1. OsVGe (Cm, #8): PBE maximum site-projected spin moment 1.330 μB
2. ZnCdO2 (R3m, #160), (11-20) biaxial strain, ε = +0.5%: PBE computed bandgap energy 0.0 eV
3. LaNaO2 (I41/amd, #141): PBE wavenumber of the lowest-lying optical phonon at the Brillouin zone centre (negative if imaginary) 79.93 cm-1
4. WN (P63/mmc, #194): vdW-DF-cx cell volume per atom 10 Å³/atom; vs experimental value: WN (P-6m2): volume = 10.23 Å³/atom (diffraction)
5. Mo3WN4 (P-6m2, #187), (0001) biaxial strain, ε = -3%: PBE cell volume per atom 10 Å³/atom
6. hexagonal close-packed Li, (11-20) plane strained biaxially by +3.6%, remaining dimensions unchanged: PBEsol (remark: without LO-TO splitting) top zone-centre optical mode 283 cm-1
7. Fe2RuBiO6 (R3, #146): PET-OMat-S (machine-learned potential) stiffness matrix element C44 46.10 GPa
8. Sn2CuAuNi4 (R-3m, #166): MACE-MPA-0 (machine-learned potential) E_f -0.1 eV atom⁻¹